Formula, Space group, System, Method, Cell volume per atom [Å3/atom], observed
CdBiO2Cl, P21/m, +0.5% uniaxial strain along [001], MACE-MPA-0+D3(BJ) (machine-learned potential), 19.1, "unstrained CdBiO2Cl (P21/m): volume 18.65 Å³/atom (293 K, diffraction)"
H2 O4 Te1, P212121, -, rev-vdW-DF2, 11.3, -
N3 Ru2 Ta4, C2/m, -, MACE-MPA-0 (machine-learned potential), 12.7, -
Co1 Ni1 Si6 Ti1, P3m1, -, AM05, 13.9, -
Ag1 Co1 Mo3 Nb3, R3, ε_biax = -0.75% in the (0001) plane, DFT (PBE), 16.1, -
Al3 Ga2 In1 N6, Pm, -, DFT (PBEsol), 11.5, -
Ga1 Gd1 O3, Pnma, -, PBE+U, 11.7, -
SnGe, P63/mmc, -, DFT (PBE), 25.1, -